First-principles data

At the PET-OMat-S (machine-learned potential) level, K4PbP2 (R-3m) (remark: without LO-TO splitting) shows a top zone-centre optical mode of 230 cm^-1.

According to PET-MAD-S 1.6 (machine-learned potential), LiGa3 (Pm-3m) (lattice fixed to that of LiAl3) (remark: without LO-TO splitting) has a top zone-centre optical mode of 324 cm^-1.

At the SevenNet-0 (machine-learned potential) level, BSbO4 (P3121) (remark: without LO-TO splitting) shows a top zone-centre optical mode of 936 cm^-1.

According to PBEsol, TlAlSSe (R3m) (remark: without LO-TO splitting) has a top zone-centre optical mode of 362 cm^-1.

At the MACE-MPA-0 (machine-learned potential) level, Nb3TiO8 (Cmmm) (remark: without LO-TO splitting) shows a top zone-centre optical mode of 613 cm^-1.

According to PBEsol, half-Heusler ScPdSb (F-43m) (+1.5% biaxial strain in the (110) plane) (remark: without LO-TO splitting) has a top zone-centre optical mode of 215 cm^-1.

According to MACE-MPA-0 (machine-learned potential), TiCo2PdSi8 (P4/mmm) (remark: without LO-TO splitting) has a top zone-centre optical mode of 371 cm^-1.

At the PBE level, delafossite CuInO2 (remark: without LO-TO splitting) shows a top zone-centre optical mode of 626 cm^-1. In the lab, it shows a highest zone-centre phonon of 678 cm⁻¹ (3-layer polytype, powder, Raman).

According to MACE-MPA-0 (machine-learned potential), TiHf2TaSi4 (Pmmm) (remark: without LO-TO splitting) has a top zone-centre optical mode of 370 cm^-1.

At the CHGNet 0.3.0 (machine-learned potential) level, InGa2As3 (I-4m2) (+1.6% biaxial strain in the (001) plane) (remark: without LO-TO splitting) shows a top zone-centre optical mode of 181 cm^-1.

At the r2SCAN level, antiperovskite La3InN (Pm-3m) (-2% (001) biaxial strain) (remark: without LO-TO splitting) shows a top zone-centre optical mode of 327 cm^-1.

At the r2SCAN level, löllingite-type RuAs2 (under uniaxial strain of +1.5% in the [010] direction) (remark: without LO-TO splitting) shows a top zone-centre optical mode of 297 cm^-1.

According to SevenNet-l3i5 (machine-learned potential), Cs2FBr (Fm-3m) (remark: without LO-TO splitting) has a top zone-centre optical mode of 95 cm^-1.

According to LDA, Na2Pt (P63/mmc) (remark: without LO-TO splitting) has a top zone-centre optical mode of 239 cm^-1.

According to r2SCAN, B2 TiRu (Pm-3m) (-1.2% uniaxial strain along [110]) (remark: without LO-TO splitting) has a top zone-centre optical mode of 238 cm^-1.

At the non-SCC DFTB+LJ (tight binding) level, a sheet of MoS2 (-0.8% uniaxial strain in its plane, at right angles to a shortest lattice vector) (remark: without LO-TO splitting) shows a top zone-centre optical mode of 729 cm^-1.

At the MACE-MPA-0 (machine-learned potential) level, HfSi3C4 (P3m1) (remark: without LO-TO splitting) shows a top zone-centre optical mode of 790 cm^-1.

According to MACE-MPA-0 (machine-learned potential), Na2NbBiO6 (R3) (remark: without LO-TO splitting) has a top zone-centre optical mode of 668 cm^-1.

At the Stillinger-Weber (force field) level, CdHgS2 (R3m) (remark: without LO-TO splitting) shows a top zone-centre optical mode of 370 cm^-1.

According to Stillinger-Weber (force field), Cd3S2Se (P3m1) (remark: without LO-TO splitting) has a top zone-centre optical mode of 372 cm^-1.

At the LDA level, antifluorite K2O (under uniaxial strain of +1.6% in the [111] direction) (remark: without LO-TO splitting) shows a top zone-centre optical mode of 238 cm^-1.

At the r2SCAN level, LiCu2 (P-3m1) (remark: without LO-TO splitting) shows a top zone-centre optical mode of 396 cm^-1.

According to LDA, CuAu-ordered GaAlAs2 (remark: without LO-TO splitting) has a top zone-centre optical mode of 373 cm^-1.

According to PBE, Pb2ZrTiO6 (P4mm) (under uniaxial strain of -3% in the [001] direction) (remark: without LO-TO splitting) has a top zone-centre optical mode of 734 cm^-1.

At the LDA level, wurtzite AlAs (P63mc) (+3% biaxial strain in the (0001) plane) (remark: without LO-TO splitting) shows a top zone-centre optical mode of 351 cm^-1. As measured, unstrained AlAs (zinc blende, F-43m) has a highest zone-centre phonon of 363 cm⁻¹ (Raman).

At the PET-OMat-S (machine-learned potential) level, Al2NP (P3m1) (remark: without LO-TO splitting) shows a top zone-centre optical mode of 625 cm^-1.

At the MACE-MPA-0 (machine-learned potential) level, NiSi2 (Fm-3m) (+1.2% (001) biaxial strain) (remark: without LO-TO splitting) shows a top zone-centre optical mode of 279 cm^-1.

According to r2SCAN, κ-Fe3AlC (remark: doubtful; without LO-TO splitting) has a top zone-centre optical mode of 668 cm^-1.

At the PBE+D3(BJ) level, portlandite (CaH2O2) (-1.5% (0001) biaxial strain) (remark: without LO-TO splitting) shows a top zone-centre optical mode of 3722 cm^-1. In the lab, unstrained CaH2O2 (portlandite, P-3m1) shows a highest zone-centre phonon of 3637 cm⁻¹ (powder, FTIR).

According to PET-OMat-S (machine-learned potential), WCrO6 (P21) (remark: without LO-TO splitting) has a top zone-centre optical mode of 1022 cm^-1.

At the revPBE level, LiIn (P4/mmm) (remark: without LO-TO splitting) shows a top zone-centre optical mode of 304 cm^-1.

According to PET-OMat-S (machine-learned potential), Na4VO4 (I-4) (remark: without LO-TO splitting) has a top zone-centre optical mode of 752 cm^-1.